Formula & Space group & System & Theory & Remark & Result & measured \\
\hline
EuCa2Sn4 & Immm & - & BLYP+U & - & net spin moment 1.01 μ_B/atom & - \\
ReS8W3 & #187 & under biaxial strain of +1.5% in the (0001) plane & r2SCAN+D3(BJ) & - & electronic DOS in a window of about ±0.4 eV centered on the Fermi energy 0.284 states/eV per atom; strain energy per atom 5.403 meV/atom; average in-plane normal stress (+ tensile, − compressive) 3.394 GPa & - \\
STeW & #186 & - & optB88-vdW & - & formation energy per atom -0.44 eV atom⁻¹ & - \\
ordered GaTe0.5Se0.5 & #156 & ordered, space group P3m1, 0% unlike pairs & HSE06+D3 & - & ρ_calc 5.161 g/cm³; average nearest-neighbor distance 2.506 Å & - \\
RuS2 & P63/mmc & - & r2SCAN+D3(BJ) & - & bulk modulus B_0 59 GPa & - \\
SO2 & Aea2 & at 3 GPa & rev-vdW-DF2 & - & volume per atom 14.6 Å^3/atom & SO2 (Aea2) at ambient pressure: volume = 18.45 Å³/atom (143 K, diffraction) \\
Fe3Mn & #51 & - & MACE-MPA-0 (machine-learned potential) & - & formation energy per atom 0.05 eV atom⁻¹ & - \\
BiGa2Ir4Nb4Sb & #82 & +4.5% [110]/[001] shear strain & hybrid DFT (HSE06) & doubtful & electron effective mass 0.28 m₀ & - \\
TiTe3 & P4/mmm & - & PBEsol+SOC & - & net spin moment 0.49 μ_B/atom & - \\
Al2MnNi3 & #123 & - & PBEsol+DMFT & - & largest long-lived d-shell local moment in the paramagnetic state 3.557 μ_B; maximum instantaneous local moment of a d shell 3.710 μ_B & - \\
MnFe2MgN & P4/mmm & +2% biaxial strain in the (001) plane & WC & - & net spin moment 0.85 μ_B/atom & - \\
CF2Sc2 & #166 & +2.25% [11-20]/[0001] shear strain & r2SCAN+D3(BJ) & - & average nearest-neighbor distance 2.208 Å; minimum first-shell coordination distance d_min of C 2.269 Å; longest C bond length in the first coordination shell 2.271 Å & - \\
Fe6AlGaSi4 & P6/mmm & - & PET-OMat-S (machine-learned potential) & - & isotropic shear modulus μ (Hill approximation) 100.3 GPa; E_Hill 252.1 GPa; C11 347.7 GPa; C12 132.8 GPa; C13 69.45 GPa; C33 325.6 GPa & - \\
FeMn3Pt3 & P1 & - & DFT-PBEsol & - & ρ_calc 14.40 g/cm³; average nearest-neighbor distance 2.541 Å; lattice parameter a 2.686 Å; b-axis length 4.555 Å; unit-cell parameter c 7.957 Å; avg. NN distance at the Pt site (12 neighbors) 2.682 Å & - \\
Pt3Se5Te & #146 & - & LAK & doubtful: it includes the strain energy of another functional's geometry & formation energy per atom -0.38 eV atom⁻¹ & - \\
RuCu4Al2 & I4mm & - & hybrid DFT (HSE06) & - & electronic DOS in a window of about ±0.2 eV centered on the Fermi energy 0.532 states/eV per atom & - \\
Ti4InO3 & P63/mmc & - & MACE-MPA-0 (machine-learned potential) & - & bulk modulus B_0 151 GPa & - \\
LiTl2CoF6 & C2/c & - & DFT (r2SCAN) & - & net spin moment 0.00 μ_B/atom & - \\
CuSc & #221 & in the unit cell of ScAg & DFT (r2SCAN) & - & bulk modulus B_0 46 GPa & - \\
Al2CdO4 & #11 & +2% biaxial strain parallel to (001), zero out-of-plane strain & SCAN & - & computed direct gap E_g,dir 3.013 eV & - \\
L12 CoPt3 & - & uniaxial strain ε = +1% along [001] & DFT (r2SCAN) & - & electronic DOS in a window of about ±0.2 eV centered on the Fermi energy 0.804 states/eV per atom; average Fermi velocity 4.199 10⁵ m/s; spin polarisation in the vicinity of the Fermi level -16.77 %; maximum local spin moment 2.208 μ_B & unstrained CoPt3 (Cu3Au type, Pm-3m): ordered moment = 1.64 μB (for Co, atomically ordered) \\
ordered Hf0.5Ti0.5S2 & #164 & - & r2SCAN+rVV10 & - & computed direct gap E_g,dir 0.552 eV & - \\
rutile-type O2Ru & - & under biaxial strain of +1% in the (110) plane & hybrid DFT (HSE06) & - & computed band gap 0.00 eV & unstrained O2Ru (rutile, P42/mnm): band gap = 0 eV (metallic, no gap) \\
Br3CF3Si & #12 & in the unit cell of CCl3F3Si & r2SCAN+D3(BJ) & - & electron effective mass 1.32 m₀ & - \\
Ru2Al3Ga & C2 & - & TPSS & - & formation energy per atom -0.65 eV atom⁻¹ & - \\
Mg2Se2Sn3Te3 & #71 & under biaxial strain of +0.75% in the (001) plane & hybrid DFT (HSE06) & - & longest Te bond length in the first coordination shell 3.178 Å; relative change in the (001) interplanar spacing -0.461 % & - \\
ordered ScTa0.5Nb0.5O4 & #30 & +2.4% biaxial strain parallel to (001), zero out-of-plane strain & DFT (r2SCAN) & doubtful: two programs disagree under PBEsol & strain energy per atom 18.30 meV/atom & - \\
AgAl2CuS2Te2 & #5 & ordered, space group P1, 50% unlike pairs & AM05 & doubtful & harmonic average of the effective mass of holes over crystal directions 0.541 m₀ & - \\
Ca2Pd3AgGa4 & P-4m2 & -1% biaxial strain in the (001) plane & DFT (r2SCAN) & doubtful & strain energy per atom 0.687 meV/atom & - \\
Heusler Ni2SnU & - & - & DFT (LDA) & - & volume per atom 15.8 Å^3/atom & volume = 17.05 Å³/atom (diffraction) \\
CoFe & #164 & - & DFT (r2SCAN) & - & volume per atom 11.4 Å^3/atom & CoFe (Pm-3m): volume = 11.66 Å³/atom (diffraction) \\
O6Sb2Zn & #12 & P = 20 GPa & PET-OMat-S (machine-learned potential) & - & volume per atom 11.0 Å^3/atom & O6Sb2Zn (P42/mnm) at ambient pressure: volume = 11.19 Å³/atom (diffraction) \\